According to DFT (PBEsol), monoclinic Al₂GeSiO₇ (Cm) has a formation energy of -2.56 eV/atom.
According to DFT (PBE), orthorhombic NbW (Cmmm) (uniaxial strain ∥ [010]: +1.5%) has a lowest optical phonon at the zone centre (negative if imaginary) of 168.1 cm⁻¹.
At the PBE+D3 level, trigonal MgCd₂S₂Se (P3m1) (biaxial ε∥ = -0.8%, (112̄0) plane) shows a computed band gap of 1.12 eV.
At the Vashishta (force field) level, coesite (SiO₂) (under biaxial strain of -4.5% in the (001) plane, other dimensions fixed) shows a lowest optical phonon at the zone centre (negative if imaginary) of 72.12 cm⁻¹.
According to rev-vdW-DF2, δ-GaSe (P63mc) (+1% uniaxial strain along [11-20]) has an electron effective mass of 0.09 m_e. In experiments on unstrained GaSe (phase not stated), the electron mass is 1.6 m_e (along c, indirect-gap conduction band minimum).
At the HSEsol level, Cu2GaAlO4 (Pnnm) (-4.5% biaxial strain in the (001) plane) shows a computed band gap of 3.40 eV. Experiment gives unstrained CuAl0.5Ga0.5O2 (alloy, R-3m) a band gap of 2.84 eV (optical absorption).
According to PBE+D3(BJ), monoclinic Sb₄OSe₄Te (Cm) (biaxial ε∥ = -0.5%, (100) plane) has a lattice constant a of 19.81 Å, a lattice constant b of 3.948 Å, a lattice constant c of 6.773 Å, a density of 5.991 g/cm³, a mean distance to the nearest neighbour of 2.637 Å and a shortest distance from Te to its first shell of neighbours of 2.934 Å.
According to MACE-MPA-0 (machine-learned potential), monoclinic Cu₂CdSnO₄ (C2/m) (biaxial ε∥ = +1.5%, (001) plane) has a volume of 15.0 Å³/atom.
According to DFT (PBE), trigonal NbAlAs₂ (P3m1) (12 GPa) (remark: doubtful: the k-mesh, or the interpolation on it, may be too coarse) has a density of states within about 0.2 eV of the Fermi level of 0.879 states/eV per atom and a mean Fermi velocity of 3.342 10⁵ m/s.
At the DFT (PBE) level, monoclinic Sr₂LaTaAs₄ (C2/m) (uniaxial strain ∥ [010]: +0.5%) shows a lattice constant a of 14.46 Å, a lattice constant b of 4.142 Å, a lattice constant c of 7.256 Å, a density of 6.173 g/cm³, a mean distance to the nearest neighbour of 2.839 Å and a shortest distance from Sr to its first shell of neighbours of 3.096 Å.
According to MACE-MPA-0 (machine-learned potential), Ni4PdCuSn2 (R-3m) has a volume of 13.7 Å³/atom.
At the PBE+D3 level, rhombohedral ordered CdS₀.₅Se₀.₅ (R3m) (under biaxial strain of +1.5% in the (0001) plane, other dimensions fixed) shows a hole mass (harmonic mean over directions) of 0.200 m_e, an energy relative to the unstrained cell of 4.486 meV/atom and a mean in-plane stress, positive in tension of 1.698 GPa.
According to DFT (PBEsol), tetragonal K₂CuFeH₆ (P4/mmm) has a magnetic moment of 0.17 μB/atom.
According to HSE06 hybrid DFT, cubic Ca₂Si has a computed smallest direct gap of 1.075 eV. Experiment gives Ca2Si (Pnma) a band gap of 0.9 eV (298 K, from conductivity slope or optical absorption edge, not stated which).
According to DFT (PBE), cubic perovskite SrTiO₃ (biaxial ε∥ = +0.8%, (001) plane) (remark: without LO-TO splitting) has a highest zone-center phonon of 509 cm-1. Measurements on unstrained SrTiO3 (cubic perovskite, Pm-3m) find a highest zone-centre phonon of 546 cm⁻¹ (earlier experimental reports).
According to DFT (PBEsol), TaNbC2 (P4/mmm) has a density of states within about 0.2 eV of the Fermi level of 0.328 states/eV per atom and a mean Fermi velocity of 8.665 10⁵ m/s.
At the HSEsol level, orthorhombic CsPbBr₃ (Pnma) (uniaxial strain ∥ [100]: -1%) shows a computed band gap of 3.63 eV.
At the DFT (PBEsol) level, rhombohedral TaMnB₄ (R3m) (biaxial ε∥ = +2%, (0001) plane) shows a volume of 8.9 Å³/atom.
At the PET-OMat-S (machine-learned potential) level, RuCoNi2 (F-43m) shows an elastic constant C11 of 137.8 GPa, an elastic constant C12 of 208.0 GPa and an elastic constant C44 of 127.8 GPa.
According to PET-OMAD-S (machine-learned potential), monoclinic Ge₂Sn₅C₅ (Cm) (remark: doubtful: it relaxed to a cell whose proportions differ from the given one's by over 8%) has a formation energy of 0.80 eV/atom.
According to GW (G₀W₀@PBE), HfGeO4 (P-4m2) has a computed smallest direct gap of 1.886 eV.
According to DFT (PBEsol), Sc2AlN3 (P-3m1) has a lattice constant a of 3.078 Å, a lattice constant c of 7.485 Å, a density of 4.296 g/cm³, a mean distance to the nearest neighbour of 2.155 Å, a shortest distance from Sc to its first shell of neighbours of 2.206 Å and a longest distance from Sc to its first shell of neighbours of 2.208 Å.
According to r²SCAN+rVV10, rhombohedral BaSc₂HfO₆ (R32) has a computed band gap of 3.42 eV.
According to DFT (PBEsol), trigonal B₃ScAl₂N₆ (P31m) has a volume of 8.8 Å³/atom.